beta-UO3; PET-OMat (a learned potential that was trained on PBE), at its own relaxed structure and not DFT's (remark: in space group P2_1/m); atomic volume 16 Å3/atom; vs expt.: UO3 (Pm-3m): volume 18.06 Å³/atom (diffraction)
BaSrTi2O6 (space group Fm-3m); DFT-r2SCAN; atomic volume 12 Å3/atom
MnWO4 (space group P2/c); B3LYP; a-axis length 4.849 Å; unit-cell parameter b 5.856 Å; lattice parameter c 5.027 Å; crystallographic angle β 91.01 °; vs expt.: a = 4.83, b = 5.76, c = 4.998 Å (300 K, neutron powder diffraction, on the paper's own axes)
hematite (Fe2O3); vdW-DF3-opt2; atomic volume 10 Å3/atom; vs expt.: volume 10.06 Å³/atom (diffraction)
Fe2(SeO3)3 (space group P63/m); DFT-r2SCAN; a-axis length 7.930 Å; lattice parameter c 7.361 Å; vs expt.: a = 7.872, c = 7.326 Å (single crystal, single-crystal X-ray diffraction)
fcc Ca; OFR2; elastic stiffness c33 24.4 GPa; elastic stiffness c44 17.5 GPa; elastic stiffness c66 17.5 GPa; vs expt.: C44 16.3 GPa (inelastic neutron scattering)
Mn5Si3-type Zr5Si3 (space group P63/mcm); DFT-PBEsol; enthalpy of formation -0.9 eV/atom; vs expt.: formation enthalpy -576 kJ/mol (298 K)
wakefieldite-(Nd) (NdVO4); PBE0 (remark: 4f levels left out); calculated minimum direct band gap 5.38 eV; vs expt.: optical gap 3.72 eV (zircon, single crystal, 298 K, UV-vis absorption)